[LAK] tetragonal Si2GeSn (P-4m2, #115), +2.4% (001) biaxial strain (remark: without LO-TO splitting): top optical phonon = 370 cm-1
[GFN1-xTB (tight binding)] trigonal GeSi5 (P3m1, #156), +0.75% (0001) biaxial strain: energy relative to the unstrained cell = 1.335 meV/atom, mean in-plane stress, positive in tension = 1.272 GPa
[DFT-PBE] TaSbSe5 (Cmmm), at 20 GPa: volume = 24.7 Å³/atom
[DFT-PBE] tetragonal Al7Pt4V2Ti2 (I4/mmm, #139): largest spin moment on one atom = 1.650 μB
[DFT-PBE] monoclinic SbIn (C2/m, #12) (remark: doubtful): mean Fermi velocity = 10.47 10⁵ m/s
[PBE+D3] Ba2H3NO6 (P-62m): volume = 13.3 Å³/atom; vs measured: volume = 13.09 Å³/atom (150 K, diffraction)
[GFN1-xTB (tight binding)] trigonal CuAgBr2 (P3m1, #156), biaxially strained by +1.5% in the (0001) plane, cell otherwise fixed: mean electron mass = 0.54 m_e
[DFT-PBEsol] rock-salt gallium(III) nitride (remark: without LO-TO splitting): top optical phonon = 242 cm-1; vs measured: GaN (F-43m): highest zone-centre phonon = 552 cm⁻¹
[PET-OMat-S+D3(BJ) (machine-learned potential)] tsumoite (bismuth monotelluride), biaxially strained by -1.5% in the (0001) plane, cell otherwise fixed: energy relative to the unstrained cell = 4.552 meV/atom, mean in-plane stress, positive in tension = -1.427 GPa
[DFT-PBE] monoclinic ZnMg5O6 (C2/m, #12), -3% (001) biaxial strain: lattice constant a = 12.74 Å, lattice constant b = 2.926 Å, lattice constant c = 6.113 Å, density = 4.231 g/cm³, mean distance to the nearest neighbour = 2.066 Å, shortest distance from Mg to its first shell of neighbours = 2.060 Å
[DFT-PBE] hexagonal Au2Sr (P6/mmm, #191), -0.5% (0001) biaxial strain (remark: without LO-TO splitting): top optical phonon = 119 cm-1
[PBE+D3(BJ)] tetradymite-type Sb2SeTe2 (R-3m): lattice constant a = 4.188 Å, lattice constant c = 29.31 Å, density = 6.463 g/cm³, mean distance to the nearest neighbour = 2.987 Å, shortest distance from Te to its first shell of neighbours = 2.985 Å, longest distance from Te to its first shell of neighbours = 2.985 Å; vs measured: a = 4.178, c = 29.896 Å (rhombohedral tetradymite, 300 K, hexagonal setting, powder XRD)